Computed values

Within r2SCAN, La5Pb3Ge [#193] is found to have an average volume per atom of 33 A^3/atom. Within r2SCAN, ScCr2Nb3O12 [#13] is found to have an average volume per atom of 11 A^3/atom. Within r2SCAN, GdNb3O6 [#182] is found to have an average volume per atom of 13 A^3/atom. ZnBe3Te4 [I-43m] was studied in r2SCAN, where its average volume per atom equals 24 A^3/atom. Within r2SCAN, TaReB [#51] is found to have an average volume per atom of 12 A^3/atom. Within r2SCAN, Hf3Ti2PbB8 [P-6m2] is found to have an average volume per atom of 11 A^3/atom. Within r2SCAN+rVV10, HgMoTe2 [#187] is found to have an average volume per atom of 27 A^3/atom. Zn3As2S6 [#217] was studied in r2SCAN, where its average volume per atom equals 24 A^3/atom. Within r2SCAN+U, LuMgFeO4 [R3m] is found to have an average volume per atom of 12 A^3/atom. NaAg2TaSeS3 [#31] was studied in r2SCAN+rVV10, where its average volume per atom equals 25 A^3/atom. PdAu [#141] was studied in r2SCAN, where its average volume per atom equals 16 A^3/atom. Within HSE06, Be3P2 [Ia-3] is found to have an average volume per atom of 13 A^3/atom. CuBe2BS4 [#26] was studied in r2SCAN, where its average volume per atom equals 14 A^3/atom. Within r2SCAN, CaPt3O6 [#71] is found to have an average volume per atom of 12 A^3/atom. Ag2CdGeTe4 [#82] was studied in r2SCAN, where its average volume per atom equals 32 A^3/atom. Within r2SCAN, Ir2ZnSn2 [Pcca] (no spin) is found to have an average volume per atom of 18 A^3/atom. Ge5Te4Se [#160] was studied in r2SCAN+rVV10, where its average volume per atom equals 26 A^3/atom. In the lab, Cs2Mg2W3O12 (P213) shows a volume of 16.94 Å³/atom (296 K, diffraction). Cs2Mg2W3O12 [P213] was studied in r2SCAN+U, where its average volume per atom equals 17 A^3/atom. Within r2SCAN, HfZr2As2Te2 [#166] is found to have an average volume per atom of 25 A^3/atom. ZrPd2Pt [#123] was studied in r2SCAN, where its average volume per atom equals 16 A^3/atom. Within HSE06, SrSn2P2 [R-3m] is found to have an average volume per atom of 26 A^3/atom. NaGaSn3 [#62] was studied in HSE06+D3, where its average volume per atom equals 27 A^3/atom. As measured, NaNbO3 (Pbcm) has a volume of 11.88 Å³/atom (diffraction). Within r2SCAN, NaNbO3 [#160] is found to have an average volume per atom of 12 A^3/atom. Within r2SCAN, ZrIBr [#160] is found to have an average volume per atom of 29 A^3/atom. In the lab, AlSb (F-43m) shows a volume of 28.86 Å³/atom (diffraction). Within HSE06, wurtzite AlSb [P63mc] is found to have an average volume per atom of 29 A^3/atom. Within r2SCAN+rVV10, Zn3GeP2Se2 [#115] is found to have an average volume per atom of 21 A^3/atom. Within r2SCAN, Be2GeSiN4 [#31] is found to have an average volume per atom of 9 A^3/atom. MgZn2As2 [#164] was studied in r2SCAN, where its average volume per atom equals 19 A^3/atom. Experimentally, PbO2 (P42/mnm) has a volume of 13.88 Å³/atom (diffraction). pyrite-type PbO2 was studied in r2SCAN, where its average volume per atom equals 13 A^3/atom. Experimentally, NaFePO4 (Pnma) has a volume of 11.43 Å³/atom (296 K, diffraction). NaFePO4 [#14] was studied in r2SCAN+U, where its average volume per atom equals 14 A^3/atom. TiNb4Al [#123] was studied in LDA, where its average volume per atom equals 17 A^3/atom. Cs6O [#227] was studied in r2SCAN, where its average volume per atom equals 103 A^3/atom.